Calculated properties

Crystal  Symmetry  Case  Theory  Remark  Result  observed
zirconium carbide (ZrC)  P63/mmc  at 10 GPa  PET-OMat-S (machine-learned potential)  -  lowest optical phonon at the zone centre (negative if imaginary) 213.4 cm⁻¹  -
matlockite-type BaFI  P4/nmm  -2.25% uniaxial strain along [110], other dimensions held  r2SCAN  -  static dielectric constant 8.7  unstrained BaFI (P4/nmm): static permittivity 8.8
Ge7Si3  R3m  +1.5% uniaxial strain along [0001]  PBE  doubtful: the gap is so narrow that the bands may be inverted  hole mass (harmonic mean over directions) 0.054 m_e  -
2H-SiGe  -  -  PBEsol  -  lattice constant a 3.913 Å; lattice constant c 6.462 Å; density 3.903 g/cm³; mean distance to the nearest neighbour 2.401 Å; shortest distance from Ge to its first shell of neighbours 2.401 Å; longest distance from Ge to its first shell of neighbours 2.418 Å  -
Ru2GeSi  P21  +1% biaxial strain in the (001) plane  PBEsol  -  volume 13.6 Å³ per atom  -
KAuBrI  R3m  at 1.5 GPa  PBE  -  mean electron effective mass 0.08 electron masses  -
Mg2SiGeO6  R3  -  GW (G₀W₀@PBEsol)  -  calculated band gap 6.87 eV  -
Ti3MoSe4Te4  P3m1  -  rev-vdW-DF2  -  density 6.149 g/cm³; mean distance to the nearest neighbour 2.651 Å; lattice constant a 3.535 Å; lattice constant c 26.60 Å; mean distance from the Ti site to its 6 nearest neighbours 2.674 Å  -